According to r2SCAN+rVV10, AgCd2GaTe4 in I-42m has a formation energy of -0.40 eV per atom.
According to r²SCAN, LaRhGe in I41md has a formation energy of -0.96 eV per atom.
According to r2SCAN+D4, paratellurite (tellurium dioxide) has a formation energy of -1.10 eV per atom. As measured, it has a formation enthalpy of -322.7 kJ/mol, or -1.115 eV per atom.
At the r²SCAN level, vanadium(V) oxide (V2O5) in C2 shows a formation energy of -2.44 eV per atom. In experiments on V2O5 (Pmmn), the formation enthalpy is -373 kcal/mol (298 K).